{"compound": "WO₂", "system": "sheet", "method": "HSE06@PBE", "computed direct gap Eg,dir [eV]": 2.608}
{"compound": "trigonal Mg₂HgS₂Se", "space_group": "#156", "method": "DFT (PBEsol)", "electron band mass [m₀]": 0.13}
{"compound": "orthorhombic ZrHfSrBaO₆", "space_group": "#47", "system": "-0.5% uniaxial strain along [001]", "method": "DFT (PBEsol)", "average volume per atom [Å³/atom]": 14}
{"compound": "tetragonal WVN₂Se₂", "space_group": "#99", "system": "on the lattice of SnWN2Se2", "method": "r2SCAN meta-GGA", "N(E) within ~0.2 eV of EF [states/eV per atom]": 0.438}
{"compound": "monoclinic ordered GaP₀.₈₇₅Sb₀.₁₂₅", "space_group": "#8", "system": "+3% uniaxial strain along [010]", "method": "GFN1-xTB (tight binding)", "strain energy [meV per atom]": 5.892, "uniaxial normal stress (compression negative) [GPa]": 2.665}
{"compound": "orthorhombic NbRuO₄", "space_group": "#65", "system": "-1% biaxial strain in the (001) plane", "method": "DFT (PBEsol)", "N(E) within ~0.2 eV of EF [states/eV per atom]": 0.637, "strain energy [meV per atom]": 2.309, "half-trace of the in-plane stress tensor (compression negative) [GPa]": -3.410}
{"compound": "hexagonal AgZr₂C", "space_group": "#194", "system": "-1% biaxial strain in the (0001) plane", "method": "DFT (PBEsol)", "N(E) within ~0.2 eV of EF [states/eV per atom]": 0.763, "strain energy [meV per atom]": 2.796, "half-trace of the in-plane stress tensor (compression negative) [GPa]": -2.747}
{"compound": "InZr₂C MAX phase", "space_group": "#194", "system": "-3% uniaxial strain along [0001]", "method": "DFT (PBEsol)", "computed band gap [eV]": 0.0}
{"compound": "anhydrite (CaSO4)", "space_group": "Cmcm", "system": "-0.8% biaxial strain in the (001) plane", "method": "DFT (PBEsol)", "hole effective mass (harmonic mean over directions) [m₀]": 3.441, "strain energy [meV per atom]": 1.177, "half-trace of the in-plane stress tensor (compression negative) [GPa]": -1.380}
{"compound": "monoclinic Sn₂TiZrTe₈", "space_group": "#10", "method": "r²SCAN+rVV10", "remark": "doubtful: it includes the strain energy of another functional's geometry", "enthalpy of formation [eV/atom]": -0.5}
{"compound": "TiZrP₂Cl₂", "system": "sheet, +1% biaxial strain in its plane", "method": "DFT (PBEsol)", "remark": "doubtful", "work function [eV]": 5.5}
{"compound": "monoclinic RuZrBa₂O₆", "space_group": "#12", "method": "DFT (PBE)", "Zr-site bond length averaged over the 6 nearest neighbours [Å]": 2.137}
{"compound": "CrPtS4", "space_group": "P2/m", "system": "+3% biaxial strain in the (100) plane, other dimensions held", "method": "HSE06 hybrid DFT", "net magnetic moment μ [μB per atom]": 0.5}
{"compound": "BiSbSe₃", "system": "sheet, +0.75% biaxial strain in its plane", "method": "PBE0@PBE", "remark": "doubtful", "electron affinity (EA) [eV]": 4.7}
{"compound": "monoclinic WGeSi", "space_group": "#8", "system": "+2% uniaxial strain along [010]", "method": "DFT-LDA", "unit cell dimension a [Å]": 12.10, "lattice constant b [Å]": 4.669, "c [Å]": 4.569, "density [g cm⁻³]": 11.18, "average nearest-neighbor distance [Å]": 2.586, "minimum first-shell distance around W [Å]": 2.545}
{"compound": "orthorhombic PdCoFeMn", "space_group": "#25", "system": "on the lattice of MnFeCoNi", "method": "DFT (PBEsol)", "N(E) within ~0.4 eV of EF [states/eV per atom]": 1.140, "highest spin moment of any atom [μ_B]": 2.080}
{"compound": "tetragonal WAs₂", "space_group": "#139", "method": "PBE+D3(BJ)", "average volume per atom [Å³/atom]": 17}
{"compound": "PbFe2O4", "space_group": "Ama2", "method": "DFT (PBEsol)", "remark": "not the ground state", "highest spin moment of any atom [μ_B]": 3.906}
{"compound": "hexagonal AgCl", "space_group": "#186", "measured": "AgCl (Fm-3m): band gap 3.0 eV", "method": "WC", "computed band gap [eV]": 1.1}
{"compound": "orthorhombic TiZrPb₂O₆", "space_group": "#25", "system": "-0.75% biaxial strain in the (001) plane", "method": "DFT (PBEsol)", "remark": "doubtful", "electron band mass [m₀]": 1.02}
{"compound": "tetragonal TiSi₂", "space_group": "#139", "system": "on the lattice of TiAl2", "method": "DFT-LDA", "N(E) within ~0.2 eV of EF [states/eV per atom]": 1.053, "average electron speed at the Fermi level [10⁵ m/s]": 3.396}
{"compound": "monoclinic K₅RbI₆", "space_group": "#12", "method": "MACE-MPA-0+D3(BJ) (machine-learned potential)", "lowest optical-branch frequency at the BZ center (negative for an imaginary mode) [cm⁻¹]": 39.47}
{"compound": "MgInAlO4", "space_group": "R3m", "method": "SevenNet-0 (machine-learned potential)", "enthalpy of formation [eV/atom]": -2.4}
{"compound": "BiSbTe3", "system": "sheet, +1.5% biaxial strain in its plane", "method": "PBEsol+D3", "remark": "doubtful", "electron affinity (EA) [eV]": 4.6}
{"compound": "monoclinic YInSc₄N₆", "space_group": "#8", "method": "PET-OMAD-S (machine-learned potential)", "enthalpy of formation [eV/atom]": -1.6}
{"compound": "La2O2Se", "space_group": "P-3m1", "system": "-1% biaxial strain in the (0001) plane", "method": "PET-OMat-S (machine-learned potential)", "lowest optical-branch frequency at the BZ center (negative for an imaginary mode) [cm⁻¹]": 98.26}
{"compound": "monoclinic ordered CoGe₀.₂₅Si₀.₇₅", "space_group": "#4", "system": "at 10 GPa", "method": "DFT-LDA", "computed band gap [eV]": 0.0}
{"compound": "rhombohedral GaSbSe₂Te", "space_group": "#160", "method": "r²SCAN+rVV10", "remark": "doubtful: it includes the strain energy of another functional's geometry", "enthalpy of formation [eV/atom]": -0.3}
{"compound": "trigonal Cd₆SeS₂Te₃", "space_group": "#157", "method": "DFT (PBEsol)", "remark": "doubtful: the gap is so narrow that the bands may be crossed or inverted", "computed direct gap Eg,dir [eV]": 0.060}
{"compound": "full-Heusler Ga₂RhLi", "method": "PW91", "N(E) within ~0.2 eV of EF [states/eV per atom]": 0.420, "average electron speed at the Fermi level [10⁵ m/s]": 7.725}
{"compound": "rhombohedral ordered In₀.₅Ga₀.₅Se", "space_group": "#160", "system": "-1.6% biaxial strain in the (0001) plane", "method": "PBE+D3(BJ)", "lowest optical-branch frequency at the BZ center (negative for an imaginary mode) [cm⁻¹]": 45.78}
{"compound": "cubic ScN", "space_group": "#225", "system": "on the lattice of TiN", "method": "r2SCAN meta-GGA", "N(E) within ~0.2 eV of EF [states/eV per atom]": 0.016}